Computed values

brucite-type H$_2$CoO$_2$, atomically thin sheet, 2 monolayers
functional: r2SCAN+rVV10
work function: 1.86 eV

Sn$_3$SiGe$_2$C$_2$ (Cmm2)
functional: PET-OMat-S (machine-learned potential)
remark: doubtful: the cell and its end members may not have kept one structure
energy of mixing from Sn3SiGe4 and Sn3SiC4 in the P-43m structure: 223.0 meV/atom

1T-titanium diselenide
functional: SCAN
remark: doubtful: it includes the strain energy of another functional's geometry
formation energy: -1.23 eV per atom

L10 NiPt (110) surface (P4/mmm), 11.5-Å-thick slab
functional: LDA
remark: doubtful: it includes the strain energy of another functional's geometry
surface energy: 2.90 J/m²

orthorhombic GeS (Pnma), sheet, 1 layer
functional: HSE06@PBE
electron affinity: 3.02 eV
expt.: GeS (Pnma): electron affinity = 4.11 eV (photoemission ionisation energy minus band gap)

aluminum nitride (AlN) (F-43m), $\mathrm{N_{i}}^{0}$ center, 54-atom supercell
functional: PBE+D4
net spin moment of the cell: 1 μB
largest spin moment on one atom: 0.439 μB

Ge$_2$SnSiO$_8$ (Immm)
functional: MACE-MPA-0 (machine-learned potential)
bulk modulus: 208 GPa

ZrSSe (P3m1), atomically thin sheet, 5 monolayers
functional: LDA
remark: doubtful
electron affinity: 5.72 eV

In2AlSb3 (P3m1), (11-20) surface, 4.5 Å film
functional: HSE06@PBE
theoretical band gap: 1.72 eV

hexagonal ZIS (P6$_3$mc), atomically thin sheet, 1L
functional: LDA
remark: doubtful
work function: 6.67 eV

Fe3Co2Ni (P2/m)
functional: PET-OMat-S (machine-learned potential)
volume: 11.4 Å³ per atom

Nb$_6$Si$_2$CN$_3$ (Amm2)
functional: optB88-vdW
theoretical band gap: 0.00 eV